DFT results

r2SCAN meta-GGA gives LiLaMn2O6 in R32, rhombohedral a computed energy band gap of 1.4 eV.
HSE06 hybrid DFT predicts that Li2ZnGeO4 in Pmn21, orthorhombic has a computed energy band gap of 5.0 eV.
r²SCAN+rVV10 predicts that LiTlAs2O6 in P-3, trigonal has an E_form of -1.5 eV atom⁻¹.
r2SCAN meta-GGA gives K3FeO3 in C2/m, monoclinic an average volume per atom of 18 Å³/atom. As measured, K3FeO3 (C2/m) has a volume of 18.04 Å³/atom (diffraction).
r2SCAN meta-GGA gives AgFeS2 in P1 a mass density of 4.54 g/cc, an E_compound − E_competing phases of 44 meV/atom and a crystal binding energy relative to isolated atoms of 3.76 eV atom⁻¹. When AgFeS2 (chalcopyrite, I-42d) is measured, the density is 4.53 g/cm³.
r²SCAN+U+rVV10 predicts that AgFeOBr2 in P21/m has a magnetization M of 0.0 μB/atom.
r2SCAN meta-GGA predicts that CsAcMgTe3 in Cmcm, orthorhombic has an average volume per atom of 43 Å³/atom.
HSE06 hybrid DFT predicts that Ba3Nb4O13 in I4/mmm, tetragonal has a computed energy band gap of 1.9 eV.
r²SCAN+rVV10 gives defect stannite HgIn2Te4 a G of 15 GPa and a Young modulus of 39 GPa.
r2SCAN meta-GGA predicts that SrLuMn4P4 in P4/mmm, tetragonal has an E_form of -0.9 eV atom⁻¹.
HSE06 hybrid DFT gives double perovskite Sr2MgWO6 in I4/m, tetragonal an E_form of -2.8 eV atom⁻¹.
r²SCAN+D4 predicts that C2N4SeS in Pc, monoclinic has an average volume per atom of 17 Å³/atom.